With GGA-PBEsol, we obtain for the PdAs₂O₆(11-20) surface (#162) (9.8 Å thick) an electron affinity of 6.4 eV.
With HSE06, we obtain for the (100) surface of Rb2NiH4 (I4/mmm) (11.7 Å film) an electron affinity of 1.5 eV.
With r2SCAN+SOC, we obtain for the (010) surface of Ca3Sc2HfAs6 (C2/m) (11.8 Å film) an electron affinity of 3.5 eV.
Calculations on the (010) surface of LaCrS3 (Pnma) (7.5 Å film) with r2SCAN+rVV10 yield an electron affinity of 5.0 eV.
With HISS, we obtain for a sheet of Hf2PtSe4Te2 (Cm) (2 layers) (remark: doubtful) an electron affinity of 4.4 eV.
With MS0, we obtain for a (110) slab of magnesium thallium chloride MgTl₂Cl₄ (#12) (10.8 Å thick) an electron affinity of 2.4 eV.
With r²SCAN, we obtain for the (001) surface of ScSbTe (Pnma) (14.5 Å film) an electron affinity of 4.3 eV.
Calculations on the ordered In₀.₅Ga₀.₅BAs₂(010) surface (#1) (9.2 Å thick) with BEEF-vdW yield an electron affinity of 4.6 eV.
Calculations on a two-dimensional crystal of Sb₃AsS₆ (#26) (1-layer) with rVV10 (remark: doubtful) yield an electron affinity of 4.7 eV.
With r²SCAN, we obtain for the ordered Sn₀.₅Ge₀.₅Se₀.₅Te₀.₅(11-20) surface (#160) (10.5 Å thick) an electron affinity of 4.1 eV.
Calculations on a (100) slab of barium oxide BaO₄ (#15) (4.9 Å thick) with vdW-DF-cx yield an electron affinity of 4.3 eV.
With LDA, we obtain for a two-dimensional crystal of zirconium tungsten molybdenum sulfide ZrWMoS₆ (#8) (2L) an electron affinity of 6.1 eV.
Calculations on the (110) surface of FeBi2F8 (C2/m) (11.5 Å film) with HSE06 yield an electron affinity of 2.5 eV.
With r²SCAN, we obtain for the SrSbO₂Cl(110) surface (#11) (10.5 Å thick) an electron affinity of 2.6 eV.
Calculations on a (001) slab of calcium tungsten oxide Ca₂WO₅ (#5) (21.5 Å thick) with HSE06 yield an electron affinity of 1.2 eV.
Measurements on AlAs (zincblende, F-43m) find an electron affinity of 3.5 eV (298 K). With SCAN, we obtain for the (110) surface of zinc-blende AlAs (F-43m) (6.0 Å film) an electron affinity of 5.0 eV.
With r²SCAN, we obtain for a (010) slab of strontium lanthanum copper selenide SrLaCuSe₃ (#11) (4.1 Å thick) an electron affinity of 2.9 eV.
Calculations on a two-dimensional crystal of CrAgO₃F (#12) (1-layer) with HSEsol yield an electron affinity of 5.0 eV.
With LDA, we obtain for a (110) slab of yttrium nickel fluoride Y₂NiF₈ (#12) (11.0 Å thick) an electron affinity of 4.8 eV.
With r²SCAN, we obtain for a (010) slab of vanadium gallium oxide VGaO₃ (#63) (12.1 Å thick) (remark: not the ground state) an electron affinity of 3.4 eV.
With r2SCAN+D3(BJ), we obtain for a two-dimensional crystal of Sb₂S₃ (#14) (4L) an electron affinity of 4.0 eV.
Calculations on a sheet of Y2GeCl2 (P-3m1) (2 layers) with r2SCAN+rVV10 yield an electron affinity of 4.1 eV.
Measurements on InSe (layered, R3m) find an electron affinity of 4.45 eV (few layers). Calculations on a two-dimensional crystal of rhombohedral InSe (1-layer) with r2SCAN+rVV10 yield an electron affinity of 4.3 eV.
Calculations on a two-dimensional crystal of ordered In₀.₅Ga₀.₅Se (#12) (1-layer) with PBEsol+D3 yield an electron affinity of 4.0 eV.
With HSE06, we obtain for a (010) slab of Ba-Ca-Hg-Bi compound BaCaHgBi₂ (#36) (9.3 Å thick) an electron affinity of 1.9 eV.
With vdW-DF-C09, we obtain for the GaIn₂P₂Sb(010) surface (#44) (18.8 Å thick) an electron affinity of 3.9 eV.
With HSE12s, we obtain for the Ag₂GeS₂Se(110) surface (#36) (18.0 Å thick) an electron affinity of 4.4 eV.
When GaSe (phase not stated) is measured, the electron affinity is 3.35 eV. Calculations on a sheet of delta-GaSe (P63mc) (1 layer) with PBEsol+D3(BJ) yield an electron affinity of 3.6 eV.
With MS1, we obtain for the (010) surface of Y2ScIn3Se6 (C2/m) (6.0 Å film) an electron affinity of 3.2 eV.
Calculations on a (100) slab of francium sodium phosphide FrNa₂P (#59) (9.9 Å thick) with r2SCAN+D4 yield an electron affinity of 2.3 eV.
Calculations on the ordered Mg₀.₂₅Hg₀.₇₅Se₀.₂₅Te₀.₇₅(11-20) surface (#160) (9.1 Å thick) with GGA-PBEsol yield an electron affinity of 4.3 eV.
With HSE12s, we obtain for the NbLaNaKO₅(100) surface (#129) (11.5 Å thick) an electron affinity of 1.0 eV.